Simulation summary

Al2B3N5 (I-4m2), at 2.5 GPa / GGA-PBEsol / volume: 7 Å³/atom
rhombohedral PdPtCl₆ (R3̄) / GGA-PBEsol / lowest optical phonon at the zone centre (negative if imaginary): 98.60 cm⁻¹
tetragonal Ta₂ZnAl (I4/mmm) / SOGGA / density of states within about 0.2 eV of the Fermi level: 0.510 states/eV per atom / Drude plasma energy (mean over directions): 5.557 eV / Drude plasma energy (in the basal plane): 6.060 eV / Drude plasma energy (along c): 4.382 eV / resistivity times mean free path, ρλ (mean over directions): 10.46 10⁻¹⁶ Ω m² / resistivity times mean free path, ρλ (in the basal plane): 9.275 10⁻¹⁶ Ω m²
1T-VTe2 (P-3m1), -4.5% biaxial strain in the (0001) plane / rVV10 / lowest optical phonon at the zone centre (negative if imaginary): 97.37 cm⁻¹
PtS (P42/m), -4.5% uniaxial strain along [110], other dimensions held / HSE / calculated smallest direct gap: 1.347 eV; vs measured: unstrained PtS (P42/mmc): optical gap = 0.8 eV (298 K)
monoclinic ZnN₆ (C2), -0.8% equibiaxial strain in (001) / GGA-PBEsol / energy relative to the unstrained cell: 0.263 meV/atom / mean in-plane stress, positive in tension: -0.363 GPa
cubic ScHfIrCu (F4̄3m) / r²SCAN / density of states within about 0.2 eV of the Fermi level: 0.625 states/eV per atom / mean Fermi velocity: 4.283 10⁵ m/s / Drude plasma energy (mean over directions): 4.408 eV / resistivity times mean free path, ρλ (mean over directions): 11.61 10⁻¹⁶ Ω m²
tetragonal La₂PTe (P4/mmm), lattice fixed to that of La₂AsTe / r²SCAN / mean distance to the nearest neighbour: 3.170 Å / mean distance from the P site to its 6 nearest neighbours: 3.173 Å
tetragonal SrNbIr₂Al (I4̄m2) / v2-sregTM / density of states within about 0.2 eV of the Fermi level: 0.953 states/eV per atom
trigonal La₂AgIn₃ (P3m1), under an applied pressure of 1.5 GPa / DFT-LDA / volume: 25 Å³/atom
tetragonal Pt₆InGe (I4̄2m) / HSE / density of states within about 0.2 eV of the Fermi level: 0.377 states/eV per atom
tetragonal Hf₂Sn (I4/mcm) / HSE12s / bulk modulus: 123 GPa
ZnO / HSE / calculated band gap: 2.5 eV; vs measured: band gap = 3.3 eV (adamantine, 300 K)
cubic CaIn₃Pd₄ (Im3̄m) / GGA-PBEsol / bulk modulus: 116 GPa
CuBS2 (I-42d), +3% biaxial strain in the (110) plane / DFT-LDA / volume: 14 Å³/atom
hexagonal Sc₂TiZn₆ (P6/mmm) / r²SCAN / net moment: 0.1 μB/atom
orthorhombic Zn₂Al (Cmmm) / r²SCAN / volume: 15 Å³/atom
InAl4GaN6 (Cm) / GGA-PBEsol / calculated band gap: 2.7 eV
orthorhombic WRu₂Ag (Cmcm) / GGA-PBEsol / volume: 15 Å³/atom
orthorhombic Ca₃In₂Ge (Cmmm) / r²SCAN / energy of formation: -0.6 eV/atom
tetragonal TaVMoRu (P4mm), +1.5% equibiaxial strain in (100) / r²SCAN (remark: without LO-TO splitting) / top optical phonon: 298 cm-1
hexagonal MnCuGa (P6₃/mmc) / SevenNet-l3i5 (machine-learned potential) / energy of formation: -0.1 eV/atom
orthorhombic Fe₅Ga (Cmmm), under biaxial strain of +1.6% in the (001) plane, other dimensions fixed / WC / density of states within about 0.2 eV of the Fermi level: 0.832 states/eV per atom / spin polarisation near the Fermi level: -22.58 % / largest spin moment on one atom: 2.397 μB
tetragonal Zr₈Fe₃Ni (P422) / GGA-PBEsol / bulk modulus: 128 GPa
orthorhombic NaAcPb₂Se₂S₂ (Imm2) / optB88-vdW / mean electron mass: 0.17 m_e
tetragonal Fe₂CoPd₂Ni (P4mm) / EAM (force field) (remark: without LO-TO splitting) / top optical phonon: 285 cm-1
Ta3Cr5 (P4/mmm) / PET-OMat-S (machine-learned potential) / energy of formation: 0.0 eV/atom
monoclinic Mg₂Cd₃ZnO₆ (C2) / HSE / energy of formation: -1.6 eV/atom
orthorhombic Al₃As₂N (Cmc2₁) / r²SCAN / hole mass (harmonic mean over directions): 0.522 m_e / highest zone-centre vibration of the computed cell: 625.9 cm⁻¹ / energy of mixing from AlN and AlAs in the P63mc structure: 153.2 meV/atom
monoclinic Ga₃AlAsSb₂P (Pm) / DFT-LDA (remark: without LO-TO splitting) / top optical phonon: 412 cm-1
orthorhombic KNO₂ (Amm2) / PBEsol+D3 / volume: 15 Å³/atom; vs measured: KNO2 (Cm): volume = 18.41 Å³/atom (diffraction)
rhombohedral Ag₃Al (R3̄m) / MACE-MPA-0 (machine-learned potential) / volume: 17 Å³/atom